Compound, Symmetry, System, Functional, Remark, Result, experiment
RbKLiBi, P21/m, -, MACE-MPA-0 (machine-learned potential), -, aggregate shear-wave velocity V_S 1.353 km s⁻¹; Debye temperature derived from elastic moduli 132.3 K, -
RuPdP, F-43m, -, PBEsol, -, electronic density of states near the Fermi level (within about 0.2 eV) 0.393 states/eV per atom; mean carrier speed at the Fermi energy 7.155 10⁵ m/s; shear modulus (VRH average) 93.14 GPa; polycrystalline Young's modulus (Hill) 246.9 GPa; second-order elastic constant C11 466.9 GPa; second-order elastic constant C12 120.7 GPa, -
Ca2PCl, R-3m, -, PET-OMAD-S (machine-learned potential), -, shear modulus (VRH average) 22.65 GPa; polycrystalline Young's modulus (Hill) 56.45 GPa; second-order elastic constant C11 77.77 GPa; second-order elastic constant C12 24.74 GPa; second-order elastic constant C13 19.13 GPa; second-order elastic constant C33 57.04 GPa, -
MgZn2S3, Pmn21, -, PBEsol, -, volume 20.3 Å3/atom, -
ordered Si0.5Ge0.25Sn0.25, "P3m1, trigonal", -, WC, "doubtful: the average over energy may be far from the value at the Fermi level itself, and can even change the other way", electronic density of states near the Fermi level (within about 0.2 eV) 0.148 states/eV per atom, -
CaScLi2Ga2, "P-3m1, trigonal", at the lattice parameters of CaScCu2Ga2, HISS, -, minimum optical phonon frequency ω_min at the Γ point (imaginary modes negative) 112.5 cm⁻¹, -
Mn3Ge, "Fm-3m, cubic", -, r2SCAN+rVV10, -, electronic density of states near the Fermi level (within about 0.2 eV) 0.822 states/eV per atom; mean carrier speed at the Fermi energy 3.580 10⁵ m/s; electron spin polarization in an energy window around E_F -42.43 %; largest local spin magnetic moment μ_spin 3.534 μB, "Mn3Ge (hexagonal, breathing kagome, P63/mmc): ordered moment = 2.2 μB (for Mn, 10 K, polarized neutron diffraction)"
Na5LiO6, "R32, rhombohedral", -, AM05, -, harmonic mean of the directional hole effective masses 2.913 m_0, -
MgLaZn, "P-62m, hexagonal", -, HSE06, -, formation enthalpy -0.29 eV/atom, -
ZnGa2SiP4, I-42m, -, PBEsol, -, computed band gap 1.35 eV, -
InGaAlAs3, C2221, -, PET-OMAD-S+D3(BJ) (machine-learned potential), -, shear modulus (VRH average) 31.07 GPa; polycrystalline Young's modulus (Hill) 80.56 GPa; Hill-averaged Poisson ratio 0.296; empirically predicted hardness H_V 4.692 GPa; longitudinal sound velocity v_l (polycrystalline) 4.593 km s⁻¹; aggregate shear-wave velocity V_S 2.471 km s⁻¹, -
tetragonal CsN3, I4/mcm, -, PBEsol, -, volume 21.1 Å3/atom, -
Ti6Zn2C, "P4/mmm, tetragonal", -, WC, -, electronic density of states near the Fermi level (within about 0.2 eV) 0.901 states/eV per atom, -
zinc-blende GaSb, "F-43m, cubic", [001]–[110] shear strain: +3.6%, r2SCAN, -, computed band gap 0.28 eV, "unstrained GaSb (zincblende, F-43m): band gap = 0.67 eV (300 K)"
CuNiO2, "C2/m, monoclinic", (001)-plane biaxial strain: +0.5%, HSE06, doubtful, largest local spin magnetic moment μ_spin 1.664 μB, -
Sn4SSe3, R-3m, -, vdW-DF-C09, without LO-TO splitting, highest phonon wavenumber at q = 0 (without LO–TO splitting) 207 cm⁻¹, -